Crystal  Symmetry  System  Theory  Remark  Result  lab value
Pd3CaSr2Sb4  P-4m2  neutral Sb vacancy (site 3 of 3), 30-atom cell, from the pure elements  r²SCAN  -  defect formation energy 1.9 eV  -
InScGaN3  Cc  -  rSCAN  doubtful: it includes the strain energy of another functional's geometry  heat of formation -0.8 eV per atom  -
AlZn3Zr4(110) surface  P4/mmm  8.6 Å film  HSE  -  D(E) averaged from about 0.2 eV below to about 0.2 eV above E_F 0.709 states/eV per atom  -
Ni5Pt6P(001) surface  Immm  5.7 Å film  HSE  -  theoretical band gap E_g 0.0 eV  -
CoIr2Sc3  P-3m1  Zr at the Sc position (next to 1 Co and 7 Ir), 16.7% Zr  GGA-PBEsol  doubtful: the average over energy may be far from the value at the Fermi level itself, and can even change the other way  spin polarization near E_F 16.18 %  -
Ga3RuY3Ge2  P-62m  -  PET-OMAD-S (machine-learned potential)  -  heat of formation -0.8 eV per atom  -
Sb7As  Fmm2  -  DFT-LDA  doubtful  D(E) averaged from about 0.4 eV below to about 0.4 eV above E_F 0.191 states/eV per atom  -
ordered LiBr0.5I0.5  I-42d  -  HSE  -  a 6.133 angstrom; lattice parameter c 12.24 angstrom; ρ_calc 3.182 g/cm3; average nearest-neighbor distance ⟨d_NN⟩ 2.605 angstrom; smallest interatomic separation 2.551 angstrom  -
AgNbZr2(110) surface  P4/mmm  9.6 Å film  HSE  doubtful: it includes the strain energy of another functional's geometry  surface energy per unit area 1.8 J/m2  -
InSc2YN4  Pmmm  Ge at the In position, 1 in 4  optB88-vdW  -  energy of substitution 0.9 eV  -
Fe2MgBa3O9  P-3m1  neutral Fe vacancy, 30-atom cell  PBEsol+DMFT  -  largest lasting magnetic moment of any d shell in the paramagnetic regime 2.887 μ_B; maximum instantaneous local moment of a d shell 3.147 μ_B  -
Mg2Si (magnesium silicide)  P-62m  (10-10) surface, 6.1 Å film  HSE  -  theoretical band gap E_g 0.0 eV  bulk Mg2Si (antifluorite, Fm-3m): band gap 0.78 eV (indirect, extrapolated to 0 K, electrical measurements)
ordered Mg0.25Cd0.75Se0.25Te0.75  P3m1  -  GGA-PBEsol  -  mean atomic volume 32 Å^3/atom  -
AgAuSb(110) surface  F-43m  4.5 Å film  MGGAC  -  D(E) averaged from about 0.2 eV below to about 0.2 eV above E_F 0.531 states/eV per atom  -
WTa8  I4/mmm  -  GGA-PBEsol  -  minimum optical phonon frequency ω_min at the Γ point (imaginary modes negative) 81.75 cm-1  -
Cu3Au2  -  (001)-oriented slab, about 15 Å thick, with Li for the outermost Au  HSE  -  electron work function 3.0 eV  -
Y3Cu2Zn4  C2/m  -  r²SCAN  -  D(E) averaged from about 0.2 eV below to about 0.2 eV above E_F 0.751 states/eV per atom  -
NbZrSb  I4/mmm  -  r²SCAN  -  a 4.120 angstrom; lattice parameter c 14.99 angstrom  -
Ni2PtRhGe2  P4mm  neutral Rh on the Ni site, 24-atom cell  MS2  -  D(E) averaged from about 0.4 eV below to about 0.4 eV above E_F 0.525 states/eV per atom  -
HgCd2SSe2  P3m1  -  PET-OMat-S (machine-learned potential)  -  second-order elastic constant C44 13.29 GPa; Poisson's ratio (Voigt–Reuss–Hill average) 0.348; polycrystalline P-wave velocity 3.344 km/s; aggregate shear-wave velocity V_S 1.613 km/s; θ_D from the mean sound velocity 175.9 K  -
SmN  Fm-3m  -  DFT-LDA  -  D(E) averaged from about 0.4 eV below to about 0.4 eV above E_F 3.709 states/eV per atom; spin polarization near E_F 99.53 %; largest local magnetic moment (spin contribution) 5.150 μ_B  ordered moment 0.035 μB (for Sm)
ZnIrSr2(11-20) surface  R3m  6.5 Å film  GGA-PBEsol  -  D(E) averaged from about 0.2 eV below to about 0.2 eV above E_F 0.714 states/eV per atom  -
CoTiSi4  R-3m  Al at the Si position (6-fold site), 1 in 16  optPBE-vdW  -  D(E) averaged from about 0.4 eV below to about 0.4 eV above E_F 0.369 states/eV per atom  -
Zr5CN4  Immm  neutral Zr vacancy (site 1 of 3), 30-atom cell  r²SCAN  -  mean radial displacement of the defect's first coordination shell (positive outward) 0.118 angstrom; largest host-atom relaxation distance 0.138 angstrom  -